Calculated properties

orthorhombic CrCdLi$_{2}$F$_{7}$ (Ima2) | PBE+U | maximum local spin moment: 2.900 μ_B
tetragonal strontium copper tellurate (I4/m), (001) in-plane biaxial strain of +1.6% | r²SCAN | atomic volume: 12.7 Å³ per atom [experimental value: unstrained Sr2CuTeO6 (I4/m): volume = 12.49 Å³/atom (diffraction)]
In₂GaAlSb₄ (P-4m2) | PBE | formation energy from the elements: -0.13 eV atom⁻¹
orthorhombic GaCuPCl (I2$_{1}$2$_{1}$2$_{1}$), +2% biaxial (100) strain at constant perpendicular cell length | PBEsol | E(ε) − E(0): 2.901 meV per atom | direction-averaged in-plane stress σ$_{ip}$ (positive for tension): 1.696 GPa
monoclinic ordered Mg$_{0.2}$Zn$_{0.8}$O (C2/m), -1.5% biaxial (001) strain at constant perpendicular cell length | r²SCAN | mean distance to the closest neighbouring atom: 2.095 Å | d$_{min}$(Zn–first shell): 2.102 Å | longest Zn bond length in the first coordination shell: 2.136 Å
TaNb (Cmmm), on the lattice of TaW | LDA | theoretical band gap: 0.00 eV
monoclinic Nb$_{2}$TiN$_{3}$ (C2/m), (001) in-plane biaxial strain of +1% | PBEsol | lattice parameter a: 10.29 Å | cell length b: 3.071 Å | cell length c: 8.643 Å | mass per unit volume: 7.459 g/cc | mean distance to the closest neighbouring atom: 2.133 Å | d$_{min}$(Ti–first shell): 2.101 Å
monoclinic ordered Si$_{0.5}$Ge$_{0.25}$Sn$_{0.25}$ (Cm) | RPBE+SOC | theoretical band gap: 0.00 eV
trigonal ordered MoSe$_{1.5}$Te$_{0.5}$ (P3m1), (0001) in-plane biaxial strain of -0.5% | LDA | theoretical smallest valence-to-conduction band gap at the same k-point: 1.180 eV [experimental value: MoSe1.5Te0.5 (alloy, P63/mmc): optical gap = 1.42 eV (1 layer, photoluminescence peak)]
orthorhombic CSi$_{7}$ (Amm2), (100) in-plane biaxial strain of +1.2% | PBEsol | atomic volume: 17.6 Å³ per atom
rhombohedral PtRu (R$\bar{3}$m), (0001) in-plane biaxial strain of +1% | r²SCAN | lattice strain perpendicular to the (0001) planes: -0.620 %
trigonal Ga$_{3}$In$_{3}$N$_{4}$As$_{2}$ (P3m1), uniaxial [0001] strain of +0.75% | PBEsol | theoretical band gap: 0.00 eV
ordered Sn$_{0.5}$Ge$_{0.5}$Se, 2D form, uniaxial strain of +1% parallel to the shortest primitive vector | LDA (remark: doubtful) | EA: 3.79 eV
hexagonal Al$_{3}$ScC$_{3}$ (P6$_{3}$/mmc) | PET-OMat-S (machine-learned potential) | atomic volume: 11.7 Å³ per atom [experimental value: volume = 11.68 Å³/atom (diffraction)]
trigonal GaB$_{2}$N$_{2}$As (P3m1) | PBE | electronic DOS in a window of about ±0.2 eV centered on the Fermi energy: 0.040 states/eV per atom
hexagonal lanthanum oxide (P$\bar{3}$m1), (0001) in-plane biaxial strain of +1.6% | r²SCAN | hole effective mass (harmonic mean over directions): 1.786 m_0 | E(ε) − E(0): 5.584 meV per atom | direction-averaged in-plane stress σ$_{ip}$ (positive for tension): 3.450 GPa
tetragonal SnSi$_{2}$Ge$_{3}$ (I$\bar{4}$m2), (001) in-plane biaxial strain of +1.5% | PBE (remark: without LO-TO splitting) | highest Γ-point phonon frequency: 368 cm-1
Hf2SSe2Te (P3m1), +1.12% shear strain between [11-20] and [0001] | PBE+D3(BJ) (remark: doubtful) | electronic DOS in a window of about ±0.2 eV centered on the Fermi energy: 0.197 states/eV per atom
orthorhombic SnCs$_{2}$Br$_{3}$I$_{3}$ (Fmm2), (100) in-plane biaxial strain of -2.4% | HSE06@PBE | theoretical smallest valence-to-conduction band gap at the same k-point: 1.335 eV [experimental value: unstrained SnCs2Br3I3 (cubic, Fm-3m): band gap = 1.43 eV]
trigonal MoHfCN (P3m1) | MACE-MPA-0 (machine-learned potential) | wavenumber of the lowest-lying optical phonon at the Brillouin zone centre (negative if imaginary): 115.0 cm-1
orthorhombic GeSi$_{2}$ (Imma) | PBEsol (remark: without LO-TO splitting) | highest Γ-point phonon frequency: 495 cm-1
Mg2ZnO3 (I4/mmm), +0.75% biaxial strain in the (001) plane | SevenNet-0 (machine-learned potential) | atomic volume: 9.9 Å³ per atom
trigonal ZnBeSe$_{2}$ (P3m1), under +4.5% shear between [0001] and [11$\bar{2}$0] | HSE06@PBE | theoretical band gap: 3.10 eV
monoclinic Co$_{5}$Mg$_{3}$O$_{8}$ (Pm) | rigid-ion Morse (force field) (remark: not the ground state) | wavenumber of the lowest-lying optical phonon at the Brillouin zone centre (negative if imaginary): 94.97 cm-1